Computed values

r2SCAN gives a (0001) slab of Hf3HgB5H (P-3m1, no. 164) a vacuum work function of 3.9 eV.
r2SCAN predicts that Ta2CAs2 (P-3m1, no. 164) has a formation energy of -0.4 eV atom⁻¹.
r2SCAN predicts that RbAlW2O8 (rubidium aluminum tungstate) (P-3m1, no. 164) has an incompressibility of 39 GPa.
r2SCAN gives hydrogen at an interstitial site in cubic dicalcium germanide (remark: may include the filling of a band) an interstitial hydrogen binding energy of -0.35 eV.
r²SCAN+rVV10 predicts that Li3Ba3Sm2ScO9 (C2/c, no. 15) has a formation energy of -3.1 eV atom⁻¹.
r²SCAN+rVV10 gives Pb3SnTe4 (Pmm2) a ρ of 7.70 g/cm^3, a decomposition energy (negative if stable) of 4 meV per atom and a crystal binding energy relative to isolated atoms of 3.28 eV atom⁻¹.
r2SCAN predicts that the (0001) surface of layered LiCrO2 (R-3m) (remark: may be polar) has a surface energy per unit area of 2.6 J m-2.
r2SCAN predicts that Ac2BeO4 (P2_1/c, no. 14) has a net magnetization of 0.0 μB per atom.
r2SCAN predicts that tau-manganese aluminum has a v_F (rms) of 5.04 10⁵ m/s, a plasma energy along the a direction of 3.32 eV, a plasma energy along the b direction of 3.32 eV and a c-axis plasma frequency of 5.44 eV.
HSE06 without dispersion (on r²SCAN+rVV10's structures) predicts that VS2 (R-3m) (scheme: MBD-FI, parts: layers) has an exfoliation energy (HSE06, no vdW correction) of -0.9 meV/Å².
r²SCANh gives LiBeVO4 (I-4) a calculated direct band gap of 5.09 eV, a ρ of 2.85 g/cm^3 and a decomposition energy (negative if stable) of 15 meV per atom.
r2SCAN predicts that Ta3Ru (Pm-3n, no. 223) has a net magnetization of 0.0 μB per atom.
r2SCAN predicts that Ti3P4 (titanium(IV) phosphide) (R-3m, no. 166) has a net magnetization of 0.0 μB per atom.
HSE06 gives SrY2O4 (Pnma) a calculated bandgap energy of 5.3 eV. In the lab, it shows a band gap of 6.1 eV (vacuum-ultraviolet reflectance).
r2SCAN gives a (130) slab of MoFe7As16 (P2/m, no. 10) a surface energy per unit area of 1.4 J m-2.
HSE06 predicts that KS9 (C2, no. 5) has a calculated bandgap energy of 2.1 eV.
r²SCAN+D4 gives GaGe2Si15Te2 (P-3m1, no. 164) a ρ of 3.39 g/cm^3, a decomposition energy (negative if stable) of 25 meV per atom and a density of states at the Fermi level of 0.06 per eV per atom.
r2SCAN predicts that Ca2AlNbO6 (P2_1/c, no. 14) has a formation energy of -3.3 eV atom⁻¹.
r2SCAN predicts that a (110) slab of PtCd (P2_13, no. 198) has a surface energy per unit area of 1.1 J m-2.
r2SCAN predicts that Ti3Ge (P4_2/n, no. 86) (elements: metals) has an energy cost of the most favourable interchange of two atoms of different species of 2.95 eV.
r²SCAN+rVV10 predicts that Na5InC12(BH4)2 (P3m1) has a calculated bandgap energy of 0.0 eV.
r2SCAN predicts that NdZrSb (I4/mmm, no. 139) (remark: 4f levels left out) has a calculated bandgap energy of 0.0 eV.
r²SCAN+rVV10 predicts that RbLuO2 (R-3m, no. 166) has a formation energy of -3.0 eV atom⁻¹.
r2SCAN predicts that KY4Th3As6Te2 (P2/m, no. 10) has an E_surf for the lowest-energy termination of the most easily formed face of 0.48 J m-2.
r2SCAN gives layered lithium niobite an incompressibility of 167 GPa.
HSE06 predicts that Ca2C3H3IBr3 (P-3, no. 147) has a calculated direct band gap of 3.33 eV and a calculated band gap including spin-orbit coupling of 3.23 eV.
r²SCAN+rVV10 predicts that a (10-14) slab of ordered BaTe0.5Se0.5 (R-3m, no. 166) has a surface energy per unit area of 0.4 J m-2.
HSE06 gives Ba2Sr4Al3Sb3O18 (I4/mmm) a calculated direct band gap of 3.79 eV and a calculated band gap including spin-orbit coupling of 3.79 eV.
r2SCAN gives Na2ZrO3 (sodium zirconate) (Fddd, no. 70) a formation energy of -2.8 eV atom⁻¹. Experimentally, Na2ZrO3 (C2/c) has a formation enthalpy of -1686 kJ/mol (powder, 298.15 K, hydrofluoric-acid solution calorimetry).
r2SCAN predicts that a (10-11) slab of Ir3S8 (R-3, no. 148) (remark: on (10−11), next to Ir) has a r2SCAN activation energy for CH4 dissociation from the gas phase of 0.66 eV, a CH4 dissociation barrier relative to the adsorbed molecule at the r2SCAN level of 0.77 eV, an energy of the CH4 dissociation transition state with the r2SCAN functional of 0.66 eV and a dissociative chemisorption energy of CH4 with fragments on neighbouring sites at the r²SCAN level of -0.19 eV.
r2SCAN predicts that a (001) slab of Zr12Au4C9Bi6 (P1, no. 1) has a surface energy per unit area of 0.1 J m-2.
r2SCAN predicts that Na2FeS3 (P2_1, no. 4) has a net magnetization of 0.0 μB per atom.